Calculated properties

Pt3SSe5, P substituting for S in a sheet, 1 in 4 / HSEsol (remark: doubtful) / electron affinity: 5.13 eV
Al5N2P2As(11-20) (R3m, no. 160), slab thickness = 7.1 Å / r²SCAN / electron affinity: 3.79 eV
zincblende cuprous iodide(110), slab thickness = 14.8 Å / r²SCAN / electron affinity: 2.88 eV [observed: CuI (F-43m): electron affinity 3 eV]
Mg2Zn2S3Se(11-20) (P3m1, no. 156), slab thickness = 5.9 Å / WC / electron affinity: 2.99 eV
GeS (R3m), (11-20) surface, 15.0 Å film / PBE / electron affinity: 4.12 eV [observed: GeS (Pnma): electron affinity 4.11 eV (photoemission ionisation energy minus band gap)]
ZrHfO4(100) (I-4m2, no. 119), slab thickness = 4.0 Å / HSE06 / electron affinity: 2.31 eV
zincblende indium(III) antimonide(110), slab thickness = 7.0 Å / HSE06 / electron affinity: 4.16 eV [observed: electron affinity 4.59 eV (single crystal, (110) face, photoelectric threshold minus gap)]
CuAlI4 (C2/m), sheet, 3 layers / HSE06 / electron affinity: 4.17 eV
Cs2AgGaCl6(11-20) (P-3m1, no. 164), slab thickness = 14.8 Å / HSE06 / electron affinity: 2.92 eV
InGaSe2 (P-3m1), sheet, 1 layer / HSE06@PBE (remark: doubtful) / electron affinity: 4.10 eV
Bi3SbTe6 (Cm, no. 8), two-dimensional crystal, layer number N = 1 / PBE+D3(BJ) / electron affinity: 4.31 eV
In2SeS (R3m, no. 160), two-dimensional crystal, layer number N = 1 / PBE+D3(BJ) (remark: doubtful) / electron affinity: 4.33 eV
ScGe2SbS5 (P3m1, no. 156), two-dimensional crystal, layer number N = 1 / LDA (remark: doubtful) / electron affinity: 5.90 eV
tetragonal zirconium oxysulfide(100), slab thickness = 19.9 Å / r2SCAN+D3(BJ) / electron affinity: 4.65 eV
Ge2SiN4(010) (P21/m, no. 11), slab thickness = 6.1 Å / LDA / electron affinity: 5.03 eV
alpha-HGaO2 (Pnma), (010) surface, 7.4 Å film / PBE / electron affinity: 4.14 eV
HgLiTe (Pnma), (100) surface, 7.8 Å film / PBEsol / electron affinity: 3.96 eV
In2Ga2AlP5 (Cm), (010) surface, 4.0 Å film / r²SCAN / electron affinity: 3.58 eV
4H-germanium(0001), slab thickness 6.6 Å, H-passivated / PBE / electron affinity: 3.87 eV
Bi2BrCl5, two-dimensional crystal / WC (remark: doubtful) / electron affinity: 4.54 eV
CuPt-ordered Ga2PAs(11-20) (R3m, no. 160), slab thickness = 3.9 Å / revPBE / electron affinity: 3.55 eV
In3AlP4 (Cm), (010) surface, 6.2 Å film / r2SCAN+rVV10 / electron affinity: 4.66 eV
Sn (tin) (P63/mmc, no. 194), (0001)-oriented surface, slab thickness 7.5 Å, H-passivated / r²SCAN / electron affinity: 4.27 eV
Rb2PtI6 (Fm-3m), (111) surface, 12.9 Å film / r²SCAN / electron affinity: 4.85 eV